- Li2MnFeO4 (P2), uniaxial [010] strain of +1.5%: PBEsol (remark: doubtful) c-axis length 4.065 Å, maximum first-shell bond length around iron 2.133 Å
- Ga3Sn (Cm): MACE-MPA-0 (machine-learned potential) B_0 42 GPa
- RbNbN2 (R-3m): r2SCAN theoretical density 5.860 g/cm^3, mean nearest-neighbour (NN) spacing 2.324 Å, unit-cell parameter a 3.187 Å, c-axis length 19.94 Å, average nearest-neighbor distance at the 6-coordinate Rb site 2.910 Å
- cesium thallium trichloride (Fm-3m), (001)-plane biaxial strain: -2%: PBEsol volume per atom 32.4 Å3/atom
- GeSi6C (Pm), (010)-plane biaxial strain: +1%: PBEsol (remark: doubtful) density of states within about 0.2 eV of the Fermi energy 0.117 states/eV per atom
- Al4P3As (Amm2), (001) biaxial strain, ε_∥ = +2%, ε_⊥ = 0: PET-MAD-S 1.6 (machine-learned potential) E(ε) − E(0) 8.713 meV per atom, average in-plane normal stress (+ tensile, − compressive) 3.183 GPa
- ZnIn6GeN8 (P3m1): PBE volume per atom 14.9 Å3/atom
- TiWGe (P-62m), +0.5% biaxial strain in the (11-20) plane: r2SCAN unit-cell parameter a 7.044 Å, c-axis length 3.323 Å, theoretical density 10.67 g/cm^3, mean nearest-neighbour (NN) spacing 2.593 Å, shortest center-to-vertex distance in the W coordination polyhedron 2.497 Å, maximum first-shell bond length around tungsten 2.618 Å
- NbPCl (P-6m2), lattice fixed to that of NbPBr: optB88-vdW calculated band gap 0.00 eV
- La2MnSnO6 (C2/m): PBEsol ΔH_f -2.56 eV per atom
- Sn2Ge3Te5 (Cm), (001)-plane biaxial strain: +0.8%: TASK calculated minimum direct band gap 0.769 eV
- cubic tin monophosphide: PBEsol volume per atom 20.9 Å3/atom
- cadmium dichloride, 2D sheet: SevenNet-0+D3(BJ) (machine-learned potential) (remark: without LO-TO splitting) ω_max(Γ) 202 cm-1
- Fe2Pt2PdNi3 (Pmm2), uniaxial [001] strain of -3%: EAM (force field) volume per atom 12.3 Å3/atom
- Tl5InBi6 (I4/mmm): PET-OMAD-S (machine-learned potential) ΔH_f 0.03 eV per atom
- Ca3Mn4Pb4 (I-42m): PBE maximum spin magnetic moment on a single atom 2.730 μ_B
- SbAgSn2Bi2 (P-6m2): PBE theoretical density 8.815 g/cm^3, mean nearest-neighbour (NN) spacing 3.153 Å, unit-cell parameter a 5.482 Å, c-axis length 6.405 Å, average nearest-neighbor distance at the 11-coordinate Bi site 3.380 Å
- GaNbS4 (P-6m2): PBE+D3(BJ) ΔH_f -0.67 eV per atom
- Cd2InVO6 (C2/m), uniaxial [001] strain of +2%: PBEsol maximum first-shell bond length around indium 2.183 Å, average lateral strain -0.723 %
- GeSSe (P3m1): optB88-vdW ΔH_f -0.22 eV per atom
- InGa2AlSe6 (R3), (0001)-plane biaxial strain: +2.4%: PBE+D3(BJ) (remark: doubtful) density of states within about 0.2 eV of the Fermi energy 0.018 states/eV per atom
- chalcopyrite CuAlS2 (I-42d): PBE unit-cell parameter a 5.346 Å, c-axis length 10.57 Å, theoretical density 3.401 g/cm^3, mean nearest-neighbour (NN) spacing 2.295 Å [lab value: a = 5.323 Å, density = 3.45 g/cm³]
- Al3P2As (P3m1): MACE-MPA-0 (machine-learned potential) (remark: without LO-TO splitting) ω_max(Γ) 430 cm-1
- NbTiC2 (P4/mmm): PBEsol calculated band gap 0.00 eV